SnGeSi₂O₈ (space group Cmmm, No. 65); LMBJ; computed VBM–CBM gap: 4.46 eV
Ti₃Si₅C₈ (space group P3m1, No. 156); DFT-HSE06; computed VBM–CBM gap: 1.39 eV
ScZrCoZn (space group P4mm, No. 99), sheared by +3% between the [001] and [100] axes; DFT-HSE06; computed VBM–CBM gap: 0.00 eV
Al3PAs2 (space group Imm2); HISS; computed VBM–CBM gap: 2.41 eV
CaAuAg (space group Imma, No. 74); DFT-HSE06; computed VBM–CBM gap: 0.00 eV
Ir₂SbAsSe₂ (space group P2₁, No. 4), -1.5% strain applied along the [001] axis; DFT-HSE06; computed VBM–CBM gap: 1.75 eV
Na₂MoBr₆ (space group R3̄, No. 148), -1.5% strain applied along the [112̄0] axis; SOGGA; computed VBM–CBM gap: 0.00 eV
CaRhCu₄ (space group F4̄3m, No. 216); DFT-r2SCAN; computed VBM–CBM gap: 0.00 eV
PtIr₂Cu₃ (space group P6̄m2, No. 187), biaxially strained by +2.25% in the (0001) plane, cell otherwise fixed; HSE03; computed VBM–CBM gap: 0.00 eV
HfTiHg (space group P4/nmm, No. 129); DFT-PBEsol; computed VBM–CBM gap: 0.00 eV
LaZnGe₃ (space group I4̄m2, No. 119); BEEF-vdW; computed VBM–CBM gap: 0.00 eV
Cu₂Al₂SeS₃ (space group Pm, No. 6); optPBE-vdW; computed VBM–CBM gap: 2.66 eV
Pt₂Pd₂Mg (space group Immm, No. 71), cell parameters taken from Pt₂Pd₂Zn; DFT-HSE06; computed VBM–CBM gap: 0.00 eV
Mg₃Zr₂TiPd₆ (space group Immm, No. 71); DFT-HSE06; computed VBM–CBM gap: 0.00 eV
ZrVN₂ (space group Pmma, No. 51), cell parameters taken from ZrTiN₂; DFT-HSE06; computed VBM–CBM gap: 0.00 eV
In₂Ga₂AlAs₄P (space group Cm, No. 8); DD-RSH-CAM; computed VBM–CBM gap: 1.29 eV
post-perovskite calcium metastannate; r²SCANh; computed VBM–CBM gap: 4.19 eV; vs experiment: CaSnO3 (orthorhombic perovskite): band gap = 4.4 eV
Tl₂ZrF₆ (space group P3̄m1, No. 164), at a pressure of 5 GPa; DFT-r2SCAN; computed VBM–CBM gap: 5.14 eV
LaAlF₆ (space group Fm3̄m, No. 225); DD-RSH-CAM; computed VBM–CBM gap: 14.07 eV
CsKNa₂C₄ (space group Pmm2, No. 25); DD-RSH-CAM; computed VBM–CBM gap: 6.90 eV
BeZnGe₂As₄ (space group I4̄, No. 82), -1% strain applied along the [110] axis; DFT-HSE06; computed VBM–CBM gap: 1.23 eV
3R-YCuO₂; HSEsol; computed VBM–CBM gap: 3.91 eV; vs experiment: YCuO2 (phase not stated): optical gap = 3.5 eV
LaBiO₂S (space group I4mm, No. 107); DFT-HSE06; computed VBM–CBM gap: 2.74 eV
La4CuIn3 (space group Pmm2), +1% uniaxial strain along [010]; DFT-r2SCAN; computed VBM–CBM gap: 0.00 eV
CrGa₂S₄ (space group P3̄m1, No. 164), biaxial ε∥ = -0.75%, (0001) plane; r²SCAN+rVV10; computed VBM–CBM gap: 0.00 eV
Cs₄Pt₂S₂TeSe (space group Cm, No. 8); rMGGAC; computed VBM–CBM gap: 1.75 eV
BaSrGa₂Sn₂ (space group P4mm, No. 99); HISS; computed VBM–CBM gap: 0.00 eV
SrGaAlS4 (space group P4/nbm); DFT (LDA); computed VBM–CBM gap: 2.42 eV
AgSbO2 (space group C2/c); PBEsol+D3(BJ); computed VBM–CBM gap: 1.22 eV
Ga₂MoWO₈F₂ (space group P4̄m2, No. 115), -0.8% strain applied along the [100] axis; DFT-HSE06; computed VBM–CBM gap: 4.87 eV
SrInO₆I (space group P312, No. 149), cell parameters taken from RaInO₆I; B3LYP; computed VBM–CBM gap: 3.78 eV
CuScS₂ (space group I4̄2d, No. 122), cell parameters taken from CuInS₂; HSE12s; computed VBM–CBM gap: 2.46 eV; vs experiment: unstrained CuScS2 (P3m1): band gap = 2.05 eV (powder, diffuse reflection spectroscopy)